Simulation summary

Crystal, Space group, System, Functional, Remark, net magnetic moment μ [Bohr magnetons per atom], observed
orthorhombic Hf1 Nb2 O8 V1, Cmmm, uniaxial [001] strain of +0.8%, r2SCAN, -, 0.25, -
cupric fluoride (CuF2), -, "free-standing 2D crystal, -1.2% equibiaxial in-plane strain", r2SCAN, -, 0.33, -
monoclinic Fe7 Ni1, C2/m, uniaxial [100] strain of +1.6%, PBEsol, -, 2.26, -
CoMn2ReO6, P-1, -, PBE+U, -, 0.20, -
Fe3CoNi8, Pmmm, -1.5% biaxial strain in the (100) plane, PBEsol, -, 1.21, -
CrZrCN, P4/mmm, on the lattice of VZrCN, WC, -, 0.63, -
monoclinic Hf2 N4 Nb1 V1, C2/m, uniaxial [010] strain of -1.6%, PBEsol, -, 0.04, -
ScVSe2Te2, P-6m2, -, r2SCAN, -, 0.23, -
CsCl-type CoFe, -, -, PBEsol, -, 2.24, saturation moment per atom 2.42 μB (magnetization)
rhombohedral Co3 Fe1 Mn1 Pt3, R-3m, with the lattice vectors of MnFeCo3Ni3, PBEsol, doubtful, 1.19, -
nickel thioindate thiospinel, -, uniaxial [111] strain of -2.25%, PBE, -, 0.20, -
MnCl2, P-3m1, -, LDA+U, not the ground state, 1.67, -